DFT (r2SCAN) run on B2 MgO, external pressure of 8 GPa finished: mean atomic volume = 9 Å³ per atom [experimental value: MgO (Fm-3m) at ambient pressure: volume = 9.28 Å³/atom (77 K, diffraction)]
DFT (PBEsol) run on rutile SnO2 in P42/mnm finished: mean atomic volume = 12 Å³ per atom [experimental value: volume = 11.92 Å³/atom (diffraction)]
PET-MAD-S 1.6 (machine-learned potential) run on Mg3 Se2 Sn1 Te2 in #160, biaxially strained by -2.4% in the (11-20) plane finished: mean atomic volume = 24 Å³ per atom
PET-OMat-S (machine-learned potential) run on Al2 Co1 Ni1 in #51, biaxially strained by -1% in the (010) plane finished: mean atomic volume = 12 Å³ per atom
DFT (PBEsol) run on I3 Pb1 Tl1 in #63, biaxially strained by +1.2% in the (001) plane finished: mean atomic volume = 40 Å³ per atom [experimental value: unstrained I3 Pb1 Tl1 (Cmcm): volume = 40.81 Å³/atom (diffraction)]
PET-MAD-S 1.6+D3(BJ) (machine-learned potential) run on Au1 Ca2 I1 O2 in #166, biaxially strained by +0.75% in the (10-10) plane finished: mean atomic volume = 21 Å³ per atom
MACE-MPA-0 (machine-learned potential) run on MgTa2O6 in P42/mnm finished: mean atomic volume = 12 Å³ per atom [experimental value: volume = 11.38 Å³/atom (diffraction)]
SevenNet-0 (machine-learned potential) run on Au1 Hf4 Pt3 in #6 finished: mean atomic volume = 19 Å³ per atom
MACE-MPA-0+D3(BJ) (machine-learned potential) run on H1 Sc1 Se1 Te1 in #36 (remark: doubtful: it relaxed to a cell whose proportions differ from the given one's by over 8%) finished: mean atomic volume = 22 Å³ per atom
PET-OMat-S (machine-learned potential) run on Cu3 La3 Sb4 in #220, biaxially strained by +1.5% in the (110) plane finished: mean atomic volume = 25 Å³ per atom
N12 run on S1 Sb1 U1 in #139 finished: mean atomic volume = 22 Å³ per atom
hybrid DFT (HSE06) run on Hf2 La1 Mg3 in #123 (remark: doubtful: it relaxed to a cell whose proportions differ from the given one's by over 8%) finished: mean atomic volume = 24 Å³ per atom